DFT results

compound & symmetry & system & expt. & method & remark & result \\
\hline
Hf & Fm-3m & - & Hf (hexagonal, P63/mmc): density 13.31 g/cm³ (298 K) & PBEsol & - & lattice constant a 4.413 Å; density 13.80 g/cm³; mean distance to the nearest neighbour 3.120 Å \\
ordered Mg$_{0.5}$Hg$_{0.5}$S & P$\bar{4}$m2, tetragonal & - & - & PBEsol & - & calculated smallest direct gap 1.041 eV \\
cubic SrF2 & Fm-3m & -2.4% biaxial strain in the (001) plane & unstrained SrF2 (fluorite, Fm-3m): density 4.24 g/cm³ & PBEsol & - & density 4.480 g/cm³; mean distance to the nearest neighbour 2.474 Å; shortest distance from Sr to its first shell of neighbours 2.474 Å; longest distance from Sr to its first shell of neighbours 2.474 Å; strain normal to the (001) plane 1.903 % \\
YGaN$_{2}$ & P3m1, trigonal & under biaxial strain of -0.75% in the (11$\bar{2}$0) plane & - & LDA & - & volume 14.2 Å³/atom \\
WSi$_{2}$Ru & Fm$\bar{3}$m, cubic & - & - & PET-OMAD-S (machine-learned potential) & - & formation energy -0.27 eV/atom \\
CaZnSbF & P4/nmm, tetragonal & - & - & LDA & doubtful: the gap is so narrow that the bands may be inverted & hole mass (harmonic mean over directions) 0.380 m_e \\
W$_{2}$Ag & P$\bar{3}$m1, trigonal & - & - & EAM (force field) & without LO-TO splitting & highest zone-center phonon frequency 198 cm-1 \\
Ta$_{3}$HfC$_{4}$ & P4/mmm, tetragonal & - & - & PBE & - & density of states within about 0.2 eV of the Fermi level 0.314 states/eV per atom \\
half-Heusler NbFeBi & - & - & - & PBEsol & - & formation energy -0.02 eV/atom \\
SrMg$_{2}$Bi$_{2}$ & P$\bar{3}$m1, trigonal & with the lattice vectors of CaMg$_{2}$Bi$_{2}$ & - & PBEsol & - & mean distance to the nearest neighbour 2.976 Å; mean distance from the Sr site to its 6 nearest neighbours 3.313 Å \\
4H hexagonal elemental silver & - & P63/mmc symmetry prior to optimization & Ag (Fm-3m): plasma energy 9.02 eV (Drude fit to optical data), plasma energy 9.2 eV (optical constants), plasma energy 9.2 eV (Drude plasma energy) & r2SCAN & - & density of states within about 0.2 eV of the Fermi level 0.261 states/eV per atom; Drude plasma energy (mean over directions) 9.163 eV; Drude plasma energy (in the basal plane) 9.174 eV; Drude plasma energy (along c) 9.141 eV; resistivity times mean free path, ρλ (mean over directions) 8.630 10⁻¹⁶ Ω m²; resistivity times mean free path, ρλ (in the basal plane) 8.469 10⁻¹⁶ Ω m² \\
palladium(II) sulfide & P4$_{2}$/mmc, tetragonal & - & PdS (P42/m): volume 17.07 Å³/atom (diffraction) & r2SCAN & - & volume 18.8 Å³/atom \\
cubic trilithium antimonide & - & - & band gap 1.25 eV (β) & GW (G0W0@PBEsol) & - & calculated band gap 1.27 eV \\
ceria (CeO2) & Fm-3m & -0.75% biaxial strain in the (001) plane & - & WC & - & energy relative to the unstrained cell 1.992 meV/atom; mean in-plane stress, positive in tension -3.047 GPa \\
bcc wolfram & - & under biaxial strain of -3% in the (001) plane & unstrained W (Im-3m): volume 15.85 Å³/atom (298 K, diffraction) & spline MEAM (force field) & - & volume 15.6 Å³/atom \\
palladium & Fm$\bar{3}$m, cubic & - & - & PBE & doubtful & density of states within about 0.4 eV of the Fermi level 1.673 states/eV per atom \\